Simulation summary

Compound & Symmetry & Case & Theory & Remark & Calculated band gap [eV] & measured \\
\hline
CsAs4N3O6 & P6/mmm & +3.6% shear strain between [1-100] and [11-20] & HSE06 & - & 3.8 & - \\
Al1 Hf2 Nb1 O8 & I$\bar{4}$m2, #119 & - & BLYP & - & 2.5 & - \\
Au4 Ba1 Bi4 & I4/m, #87 & - & LDA & - & 0.0 & - \\
Ca2 Ga1 Pd3 & R$\bar{3}$m, #166 & - & HSE06 & - & 0.0 & - \\
Ba1 Li4 Sb2 & R$\bar{3}$m, #166 & +2.25% shear strain between [0001] and [11-20] & r²SCAN+D3(BJ) & - & 0.8 & - \\
In4BiAs2Sb & P-4m2 & - & r2SCAN & - & 0.0 & - \\
Ba2 O9 Pb1 Zr3 & C2, #5 & +3.6% biaxial strain in the (100) plane, other dimensions held & LDA & - & 3.2 & - \\
V4CdO10 & Amm2 & +1.5% uniaxial strain along [001], other dimensions held & HSE06 & doubtful & 1.6 & - \\
cubic antiperovskite Ca$_3$GeO & Pm$\bar{3}$m, #221 & - & PBEsol+D3(BJ) & - & 0.0 & Ca3GeO (Imma): band gap 0.8 eV (powder, diffuse reflectance) \\
Mo2ZnC & R3m & - & GAM & - & 0.0 & - \\
PbHfN2 & P4/nmm & - & HSE06 & doubtful: two programs disagree under PBEsol & 1.3 & - \\
Pt2 Se5 Te3 Zr2 & Pm, #6 & +1.6% uniaxial strain along [010], other dimensions held & LDA & - & 0.0 & - \\
Au7 Ni2 & P$\bar{3}$1m, #162 & -1.5% uniaxial strain along [1-100], other dimensions held & HSE06 & - & 0.0 & - \\
Ce1 K3 S8 Sb2 & P2$_1$/c, #14 & - & r2SCAN & - & 1.0 & - \\
Ge3 In2 Te6 & R$\bar{3}$m, #166 & - & TASK & - & 0.0 & - \\
Al4 Co3 Cu1 & P4/mmm, #123 & +1.2% uniaxial strain along [100] & OFR2 & - & 0.0 & - \\